Computed values

Crystal  Space group  System  Functional  Remark  Result  measured
D022 VAl3  I4/mmm  +1.2% biaxial strain in the (001) plane  r2SCAN  -  density of states N(E) averaged over approximately EF ± 0.2 eV 0.219 states/eV per atom; mean magnitude of the group velocity on the Fermi surface 1.993 10⁵ m/s; energy difference ΔE with respect to the unstrained lattice 4.031 meV per atom; half-trace of the in-plane stress tensor (compression negative) 3.724 GPa  -
AuCuSn2  P-3m1  -  PET-OMAD-S (machine-learned potential)  -  G_VRH 28.28 GPa; VRH Young's modulus 76.39 GPa; c11 111.4 GPa; c12 72.66 GPa; c13 62.59 GPa; c33 151.9 GPa  -
In7P2As5  R3m  -  PBEsol  -  ΔHf -0.19 eV per atom  -
Pb2HfTiO6  P4mm  -  AM05  doubtful  electron effective mass m* 0.96 m_e  -
GaAlN2  P3m1  P3m1 order with 33% unlike pairs  GW (G₀W₀@PBE)  -  computed VBM–CBM gap 4.12 eV  -
SnGe2Si3N8  C2/m  +3.6% uniaxial strain along [100]  PBEsol  doubtful  static dielectric constant κ 17.1  -
InP  Pa-3  on the lattice of InAs  CHGNet 0.3.0 (machine-learned potential)  without LO-TO splitting  maximum zone-center phonon frequency (no LO-TO splitting) 252 cm-1  unstrained InP (zinc blende (B3), F-43m): highest zone-centre phonon = 306.9 cm⁻¹ (confocal micro-Raman)
W3MoS7Se  P3m1  -1.5% uniaxial strain along [1-100]  GFN1-xTB (tight binding)  doubtful  electron effective mass m* 1.20 m_e  -
Ca2TiMoO6  P4/mmm  -  PBEsol  -  density 4.568 g/cm³; nearest-neighbor distance averaged over all atoms 2.068 angstrom; lattice parameter along the a axis 3.857 angstrom; c-axis length 7.818 angstrom; average Ca-site bond length (12 nearest neighbors) 2.742 angstrom  -
GeO2  C2/c  +0.8% biaxial strain in the (001) plane  PBE  -  electron effective mass m* 0.48 m_e  -
InAl2As3  P3m1  on the lattice of InAl2Sb3  r2SCAN  -  G_VRH 26.76 GPa; VRH Young's modulus 52.74 GPa; c11 53.25 GPa; c12 0.43 GPa; c13 -2.83 GPa; c33 57.69 GPa  -
Rb2KVF6  Fm-3m  -  WC  -  magnetic moment per atom 0.20 μB/atom  -